Calculated properties

Compound	Symmetry	System	Method	Remark	Result	experimental value
wolframite InTaO₄	P2/c	uniaxial [010] strain of +0.5%	HSE06+BSE	-	binding energy of the lowest direct exciton 0.536 eV; energy of the lowest bright exciton 5.033 eV; refractive index at 589 nm with excitons 2.232	-
VFeBi intermetallic	P6₃/mmc	-	PBEsol	-	density of states within about 0.2 eV of the Fermi level 1.381 states/eV per atom; shear modulus (Hill average) 34.93 GPa; Young's modulus (Hill average) 96.75 GPa; elastic constant C11 215.9 GPa; elastic constant C12 157.1 GPa; elastic constant C13 66.61 GPa	-
ordered Ge₀.₂₅Sn₀.₆₂₅Si₀.₁₂₅	Cmm2	-	r2SCAN+rVV10	doubtful: it includes the strain energy of another functional's geometry	formation energy 0.18 eV/atom	-
PtS2Cl2	C2/m	-	rev-vdW-DF2	-	mean electron effective mass 1.04 m_e	-
Ti₂Ru₂C₃N	Cmmm	-	HSE06	-	calculated band gap 0.00 eV	-
La₂GaTe (lanthanum gallium telluride)	Cmcm	-	PET-MAD-S 1.6 (machine-learned potential)	-	lowest optical phonon at the zone centre (negative if imaginary) 29.93 cm⁻¹	-
ZnTiN₂ (zinc titanium nitride)	I-42d	-	HSE06	-	calculated band gap 2.75 eV	-
Ti2HgIBr3	Cm	-	HSEsol	doubtful: it includes the strain energy of another functional's geometry	energy of mixing from Ti2HgBr4 and Ti2HgI4 in the C2/m structure 6.153 meV/atom	-
KAgB₂O₄	Cm	-	r2SCAN	-	mean electron effective mass 0.76 m_e	-
MgLaIrGe2	I-4m2	-	r2SCAN	-	lattice constant a 4.202 Å; lattice constant c 11.14 Å; density 8.454 g/cm³; mean distance to the nearest neighbour 2.710 Å	-
BSF	P21/m	-	HSE06+D3	-	calculated band gap 4.14 eV	-
Ba2LaTaSe6	R-3	-	MACE-MPA-0+D3(BJ) (machine-learned potential)	-	elastic constant C44 11.34 GPa; Poisson's ratio (Hill average) 0.416; longitudinal speed of sound in a polycrystal 3.403 km/s; transverse speed of sound in a polycrystal 1.292 km/s; elastic Debye temperature 140.4 K	-
Sn₂Ge₃SeTe₄	R3m	-	r2SCAN+rVV10	-	formation energy -0.16 eV/atom	-
Y₂AlGaO₄S₂	I4mm	-	RPA@r2SCAN	-	energy of mixing from YAlO2S and YGaO2S in the P4mm structure 2.439 meV/atom	-
B20 PtAl	-	(111)-plane biaxial strain: -1.6%	r2SCAN	-	lattice constant a 4.853 Å; density 12.92 g/cm³; mean distance to the nearest neighbour 2.577 Å; shortest distance from Al to its first shell of neighbours 2.574 Å; longest distance from Al to its first shell of neighbours 2.660 Å; strain normal to the (111) plane 1.593 %	unstrained PtAl (FeSi type, P213): a = 4.863 Å (powder XRD with LaB6 standard); unstrained PtAl (P213): density 12.8 g/cm³ (X-ray)
ZrTi₂Te₆ (zirconium titanium telluride)	P-31m	-	r2SCAN+rVV10	-	calculated band gap 0.00 eV	-
RhAg intermetallic	P-3m1	-	rSCAN	-	density of states within about 0.2 eV of the Fermi level 1.079 states/eV per atom; mean Fermi velocity 3.494 10⁵ m/s	-
Nb2Mo3Si	Cmmm	-	HSE06	-	bulk modulus 235 GPa	-
AuAl intermetallic	P-6m2	-	PET-OMAD-S (machine-learned potential)	-	volume 18.2 Å³/atom	-
W3N	P6322	-	PBEsol	-	density of states within about 0.2 eV of the Fermi level 0.527 states/eV per atom	-
Hf₂WPd intermetallic	P4/mmm	-	PBEsol	-	volume 17.8 Å³/atom	-
Pt₃SSe₂Te₃	P3m1	-	r2SCAN+rVV10	without LO-TO splitting	highest zone-center phonon frequency 282 cm-1	-
Mg4Si3GeN8	P1	-	r2SCAN	-	calculated band gap 4.35 eV	-
Mg₃Cu₂Pb intermetallic	P4/mmm	-	PET-OMAD-S (machine-learned potential)	-	formation energy -0.05 eV/atom	-
GaN (gallium nitride)	R3m	at 7.5 GPa	MACE-MPA-0 (machine-learned potential)	-	volume 11.2 Å³/atom	GaN (P63mc) at ambient pressure: volume 11.52 Å³/atom (diffraction)
Ni2AlSi	Fm-3m	on the lattice of Ru2AlSi	LDA	-	net magnetic moment 0.00 μB/atom	-
BaAu₂Ga₂ intermetallic	I4/mmm	uniaxial [001] strain of +0.75%	HSE06	without LO-TO splitting	highest zone-center phonon frequency 161 cm-1	-
AlVO₄ (aluminum vanadium oxide)	C2/m	-	PBEsol	-	formation energy -2.68 eV/atom	-
Sr₃PdAl₃Ge₂ (strontium palladium aluminum germanide)	P-62m	-	r2SCAN	-	phonon-limited resistivity at 300 K 72.0 μΩ cm	-
La4Ag3Zn	P4/mmm	at 8 GPa	r2SCAN	-	density of states within about 0.2 eV of the Fermi level 0.947 states/eV per atom	-
Y2AlN3	Immm	+0.8% biaxial strain in the (010) plane	PBEsol	doubtful	mean electronic relative permittivity 9.260; long-wavelength refractive index (mean over directions) 3.043	-
ordered In₀.₄Ga₀.₆Sb	Imm2	-	LDA	doubtful: it includes the strain energy of another functional's geometry	formation energy -0.09 eV/atom	-